Y2Sc5GaN8 in P4/mmm (+2% biaxial strain in the (001) plane, other dimensions held) was studied in HSE06, where its theoretical direct band gap equals 1.182 eV.
TiSiO4 in Cmmm ((010) plane strained biaxially by +1.5%, remaining dimensions unchanged) was studied in PBE0, where its theoretical direct band gap equals 3.419 eV.
BiCu3S3 in P212121 (biaxial ε∥ = -1.2%, (100) plane) was studied in HSE06, where its theoretical direct band gap equals 1.422 eV. In the lab, BiCu3S3 (P212121) shows a smallest direct gap of 1.18 eV (film, 80 K, optical absorption onset).
ZnGeCSe in I212121 (biaxial ε∥ = +1.5%, (100) plane) was studied in PBEsol (remark: doubtful: the gap is so narrow that the bands may be crossed or inverted), where its theoretical direct band gap equals 0.741 eV.
Within PBEsol+D3(BJ), Ga2BP3 in Imm2 (biaxial ε∥ = -1.5%, (001) plane) is found to have a theoretical direct band gap of 1.043 eV.
A 2D form of ordered Cd0.5Mg0.5Br2 was studied in HSE06, where its theoretical direct band gap equals 4.689 eV.
Within HSE06@PBE, SnGeSi6 in P-42m (+2.25% uniaxial strain along [110]) is found to have a theoretical direct band gap of 0.645 eV.
ZrO2 in P42/nmc (+1% uniaxial strain along [001], other dimensions held) was studied in GW (G0W0 from LDA), where its theoretical direct band gap equals 5.875 eV. In the lab, ZrO2 (tetragonal, P42/nmc) shows a smallest direct gap of 5.87 eV (film, nanostructure, 5 nm layers in Al2O3 nanolaminate, Al2O3 absorption subtracted, optical transmission and reflection).
CdI2-type MgI2 was studied in HSE06, where its theoretical direct band gap equals 4.776 eV.
KZnLaH6 in P3m1 was studied in PBE+U, where its theoretical direct band gap equals 1.676 eV.
InAsO4 in Cmcm was studied in rSCAN, where its theoretical direct band gap equals 2.697 eV.
cubic Na3SbS4 (-1% strain applied along the [111] axis) was studied in GW (G0W0 from PBE), where its theoretical direct band gap equals 3.400 eV.
Within PBE0, ordered AlP0.25As0.75 in Pmm2 is found to have a theoretical direct band gap of 2.787 eV.
Within PBE0, YSc2N3 in C2/m is found to have a theoretical direct band gap of 2.400 eV.
Within HSE06@PBE, Ga2O3 in P3121 is found to have a theoretical direct band gap of 3.459 eV. In the lab, Ga2O3 (β, C2/m) shows a smallest direct gap of 4.9 eV (ARPES).
Within B3LYP, InAlN2 in P3m1 is found to have a theoretical direct band gap of 2.557 eV. When Al0.5In0.5N (alloy, wurtzite, P63mc) is measured, the optical gap is 2.56 eV (film, sputtered on sapphire, degenerate n-type 10^20-10^21 cm-3, Burstein-Moss shifted).